beta-trisilicon tetranitride | GFN1-xTB (tight binding) | theoretical E_gap: 4.86 eV; vs measured: Si3N4 (amorphous): band gap = 5.0 eV (298 K)
WMoC (space group R3m, No. 160) | PET-MAD-S 1.6 (machine-learned potential) (remark: without LO-TO splitting) | ω_max(Γ): 624 1/cm
FeCoB2 (space group Pmc21) | DFT (PBE) | electronic density of states near the Fermi level (within about 0.2 eV): 0.546 states/eV per atom | DOS spin polarization near E_F: -60.68 % | largest local spin magnetic moment μ_spin: 1.140 μB
ordered Cd0.5Zn0.5S (space group R3m, No. 160), under biaxial strain of -3% in the (0001) plane | Stillinger-Weber (force field) | E(ε) − E(0): 18.69 meV atom⁻¹ | mean in-plane normal stress in the tension-positive convention: -4.339 GPa
RuTi (space group Pm-3m, No. 221), using the RuAl cell parameters | PET-MAD-S 1.6 (machine-learned potential) (remark: without LO-TO splitting) | ω_max(Γ): 267 1/cm
CaYSbS (space group P4/mmm, No. 123) | rev-vdW-DF2 | lowest optical-branch frequency at the BZ center (negative for an imaginary mode): 22.98 1/cm
niobium monophosphide (space group P-6m2, No. 187) | SCAN | volume: 15.9 Å³/atom
Ba2LiScO4 (space group P4/mmm, No. 123), under biaxial strain of +0.5% in the (001) plane | DFT (PBEsol) | m_e*: 0.51 mₑ
ordered Ge0.5Si0.5O2 (space group I-4, No. 82) | PBE+U | theoretical direct band gap: 4.829 eV
TaNbAs2P2 (space group Cm, No. 8) | DFT (PBEsol) | cell length a: 9.096 Å | b lattice parameter: 3.306 Å | c-axis length: 13.39 Å | calculated density: 8.069 g cm⁻³ | mean nearest-neighbor separation: 2.510 Å | lattice parameter β (conventional cell): 96.91 degrees
t-zirconium(IV) oxide, +3% biaxial (001) strain at constant perpendicular cell length | PW91 | theoretical direct band gap: 3.671 eV; vs measured: ZrO2 (tetragonal, P42/nmc): smallest direct gap = 5.87 eV (film, nanostructure, 5 nm layers in Al2O3 nanolaminate, Al2O3 absorption subtracted, optical transmission and reflection)
barium zinc oxysulfide (space group Cmcm, No. 63), -3% uniaxial deformation along [100], cell otherwise fixed | DFT-LDA | theoretical direct band gap: 2.489 eV
zirconium chloronitride, free-standing 2D crystal, uniaxial ΔL/L_0 = -1.5% along the in-plane direction orthogonal to a shortest lattice vector | r2SCAN meta-GGA | E(ε) − E(0): 1.869 meV atom⁻¹ | σ_2D (uniaxial, tensile positive): -1.961 N/m
TaWO4 (space group Cmmm) | DFT-LDA | electronic density of states near the Fermi level (within about 0.2 eV): 0.439 states/eV per atom
Tl2Ga2SbBi3 (space group Pm), -2.4% biaxial strain in the (001) plane | DFT (PBEsol) | electronic density of states near the Fermi level (within about 0.2 eV): 0.482 states/eV per atom | E(ε) − E(0): 4.271 meV atom⁻¹ | mean in-plane normal stress in the tension-positive convention: -0.559 GPa
MoAl2 (space group I4/mmm) | DFT (PBE) | electronic density of states near the Fermi level (within about 0.2 eV): 0.904 states/eV per atom | ⟨v_F⟩: 3.168 10⁵ m/s
cobalt monoaluminide (space group P-3m1, No. 164) | DFT (PBE) | magnetic moment per atom: 0.00 μ_B/atom
barium disulfide (space group C2/c, No. 15) | HSE06 hybrid DFT | theoretical E_gap: 2.53 eV; vs measured: BaS2 (C2/c): band gap = 2.72 eV (nanostructure, diffuse reflectance)
ReSSe (space group P-6m2, No. 187) | PBE+D3(BJ) | incompressibility: 36 GPa
PtPdSi (space group P63/mmc, No. 194) | optB88-vdW | electronic density of states near the Fermi level (within about 0.2 eV): 0.467 states/eV per atom
Ga4P3N (space group Amm2, No. 38) | DFT-LDA | theoretical E_gap: 0.00 eV
TaNbC2 (space group P-6m2), +1.6% biaxial strain in the (0001) plane | DFT (PBE) (remark: without LO-TO splitting) | ω_max(Γ): 680 1/cm
cubic perovskite rubidium magnesium trifluoride (space group Pm-3m, No. 221) | DFT (PBEsol) | Voigt–Reuss–Hill shear modulus: 47.07 GPa | Young's modulus (Voigt–Reuss–Hill average): 116.4 GPa | c11: 130.9 GPa | c12: 45.17 GPa | c44: 50.11 GPa
Ni4TiSiO8 (space group F-43m) | MACE-MPA-0 (machine-learned potential) | incompressibility: 174 GPa